Q: What does DFT-PBE give for Ga3AlN4 (P3m1) (at 20 GPa)?
A: The atomic volume is 11 Å^3/atom.

Task: estimate the DFT-PBEsol result for Ni12CoFe2Mn (#166).
Answer: atomic volume 11 Å^3/atom

Q: What does DFT-PBEsol give for zincblende gallium(III) phosphide (#216) (under 3 GPa pressure)?
A: The atomic volume is 19 Å^3/atom.
In the lab, GaP (F-43m) at ambient pressure shows a volume of 20.24 Å³/atom (diffraction).

Q: What does MACE-MPA-0 (machine-learned potential) give for Pb5S3Se2 (#44)?
A: The atomic volume is 29 Å^3/atom.

Q: What does DFT-PBEsol give for melilite-type ZnBa2Ge2O7?
A: The atomic volume is 16 Å^3/atom.

Q: What does MACE-MPA-0 (machine-learned potential) give for Sr2ZrGeO6 (Fm-3m)?
A: The atomic volume is 13 Å^3/atom.

Q: What does PET-OMAD-S+D3(BJ) (machine-learned potential) give for SrHfSb2Te2 (P4mm) (-1.5% biaxial strain in the (100) plane)?
A: The atomic volume is 26 Å^3/atom.

Q: What does LAK give for SiSn (P63/mmc)?
A: The atomic volume is 23 Å^3/atom.